Calculated properties

| compound | symmetry | system | functional | remark | result | measured |
|---|---|---|---|---|---|---|
| 3C-SiC | - | +1.5% [110] uniaxial strain, lateral dimensions fixed | DFT (PBE) | doubtful: the result may have an error that comes from the set-up or the analysis | conduction-band effective mass 0.30 m_0 | unstrained SiC (zincblende, F-43m): electron mass 0.31 m_e |
| rock salt CsBr | Fm$\bar{3}$m, no. 225 | external pressure of 3 GPa | DFT (PBEsol) | without LO-TO splitting | ω$_{max}$(Γ) 104 cm^-1 | CsBr (Pm-3m) at ambient pressure: highest zone-centre phonon 76.39 cm⁻¹ (measured phonon dispersion) |
| MgZn4O5 | I-4m2 | - | r2SCAN meta-GGA | - | volume per atom 11.8 Å3/atom | - |
| Ga3Al3AsP5 | P1 | at 2 GPa | DFT (PBE) | - | orientationally averaged effective hole mass (harmonic average) 0.268 m_0 | - |
| orthorhombic PbSrGeO$_{4}$ | P2$_{1}$2$_{1}$2$_{1}$, no. 19 | biaxially strained by +2.25% in the (010) plane | DFT (PBE) | - | strain energy E$_{s}$ 5.721 meV/atom; average in-plane stress (tensile positive) 2.616 GPa | - |
| orthorhombic NbTiO$_{4}$ | Imm2, no. 44 | - | revPBE | doubtful: it includes the strain energy of another functional's geometry | enthalpy of formation -2.66 eV/atom | - |
| Sr3P2O8 | R-3m | on the lattice of Ba3P2O8 | PBE0@PBE | - | calculated VBM–CBM gap 7.28 eV | - |
| rhombohedral MgPbS$_{2}$ | R3m, no. 160 | - | PBE0@PBE | - | calculated VBM–CBM gap 2.59 eV | - |
| cubic PdNa$_{2}$F$_{6}$ | Fm$\bar{3}$m, no. 225 | - | DFT (PBEsol) | - | softest optical mode frequency at q = 0 (negative if unstable) -116.3 cm^-1 | - |
| SiSn | Cm | - | DFT (PBE) | doubtful | density of states N(E) averaged over approximately E$_{F}$ ± 0.2 eV 0.061 states/eV per atom | - |
| hexagonal TlLaMg | P$\bar{6}$2m, no. 189 | +1.6% [11$\bar{2}$0] uniaxial strain | r2SCAN meta-GGA | doubtful | density of states N(E) averaged over approximately E$_{F}$ ± 0.2 eV 0.168 states/eV per atom | - |
| orthorhombic NbTi | Cmmm, no. 65 | - | DFT (PBE) | - | softest optical mode frequency at q = 0 (negative if unstable) 62.99 cm^-1 | - |
| HgZn5Se6 | Pm | -1% biaxial strain in the (001) plane | DFT-LDA | - | volume per atom 22.5 Å3/atom | - |
| monoclinic ordered In$_{0.25}$Ga$_{0.75}$Se | Cm, no. 8 | +1.5% [100] uniaxial strain | PBE+D3(BJ) | - | lattice parameter a 16.51 Å; lattice constant b 3.831 Å; c lattice constant 6.648 Å; crystal density 5.108 g cm⁻³; mean distance to the closest neighbouring atom 2.498 Å; minimum first-shell coordination distance d$_{min}$ of In 2.592 Å | - |
| tetragonal HgTi$_{2}$N$_{2}$ | P4mm, no. 99 | - | PET-OMAD-S (machine-learned potential) | - | volume per atom 15.9 Å3/atom | - |
| trigonal ordered BiTe$_{0.5}$Se$_{0.5}$ | P3m1, no. 156 | - | revPBE+D3(BJ) | doubtful: the gap is so narrow that the bands may be crossed or inverted | calculated VBM–CBM gap 0.07 eV | - |
| orthorhombic LaLiI$_{4}$ | Pmc2$_{1}$, no. 26 | - | PET-MAD-S 1.6 (machine-learned potential) | - | softest optical mode frequency at q = 0 (negative if unstable) 24.72 cm^-1 | - |
| trigonal ordered CuIn$_{0.5}$Ga$_{0.5}$O$_{2}$ | P$\bar{3}$m1, no. 164 | - | DFT (PBEsol) | - | conduction-band effective mass 0.47 m_0 | - |
| tetragonal AlZn$_{2}$Cu$_{3}$ | P4/mmm, no. 123 | - | PET-OMat-S (machine-learned potential) | - | K$_{0}$ 117 GPa | - |
| ε-Fe | - | - | DFT (PBEsol) | - | volume per atom 10.0 Å3/atom | Fe (Im-3m): volume 11.84 Å³/atom (diffraction) |
| triclinic GaAlPBi | P1, no. 1 | - | PET-OMat-S (machine-learned potential) | - | modulus of rigidity (Hill average) 27.23 GPa; E$_{VRH}$ 69.20 GPa; frequency of the highest optical mode at Γ in the computed cell 406.6 cm^-1; relative energy E$_{rel}$ (reference: Pmm2 ordering) 9.838 meV/atom; Poisson's ratio ν$_{H}$ in the Hill approximation 0.271; polycrystalline P-wave velocity 4.068 km s⁻¹ | - |
| rhombohedral ordered InTe$_{0.5}$Se$_{0.5}$ | R3m, no. 160 | - | PET-MAD-S 1.6+D3(BJ) (machine-learned potential) | - | enthalpy of formation -0.55 eV/atom | - |
| cubic InMgGe | F$\bar{4}$3m, no. 216 | - | PET-OMAD-S (machine-learned potential) | - | enthalpy of formation -0.01 eV/atom | - |
| tetragonal ordered Mg$_{0.25}$Zn$_{0.75}$O | I$\bar{4}$2m, no. 121 | biaxially strained by +0.75% in the (001) plane | DFT (PBE) | - | softest optical mode frequency at q = 0 (negative if unstable) 137.0 cm^-1 | - |
| GeSb$_{2}$SeTe$_{3}$ | - | two-dimensional crystal, in-plane ε$_{xx}$ = ε$_{yy}$ = -2.4% | RPBE | - | conduction-band effective mass 0.24 m_0 | - |
| MoHfTe$_{4}$ | - | two-dimensional crystal | DFT-LDA | - | workfunction 5.22 eV | - |
| tetragonal Co$_{4}$Pd | I4/mmm, no. 139 | - | DFT (PBEsol) | - | volume per atom 11.3 Å3/atom | - |
| In2O3 | C2/m | - | DFT (PBE) | - | volume per atom 13.8 Å3/atom | In2O3 (R-3c): volume 12.61 Å³/atom (diffraction) |
| trigonal ordered W$_{0.5}$Mo$_{0.5}$N | P3m1, no. 156 | biaxially strained by -1.5% in the (10$\bar{1}$0) plane | DFT-LDA | - | density of states N(E) averaged over approximately E$_{F}$ ± 0.2 eV 0.334 states/eV per atom | - |
| β-CuBr | P63mc | - | PBE+D3(BJ) | - | enthalpy of formation -0.32 eV/atom | CuBr (F-43m): formation enthalpy -104.6 kJ/mol (298 K) |
| rhombohedral Al$_{2}$Se$_{3}$ | R3, no. 146 | biaxially strained by +0.75% in the (0001) plane | r2SCAN meta-GGA | - | volume per atom 25.3 Å3/atom | unstrained Al2Se3 (Cc): volume 24.63 Å³/atom (diffraction) |
| orthorhombic ordered Sn$_{0.5}$Si$_{0.5}$O$_{2}$ | Cmmm, no. 65 | - | DFT-LDA | - | static relative permittivity 12.6 | - |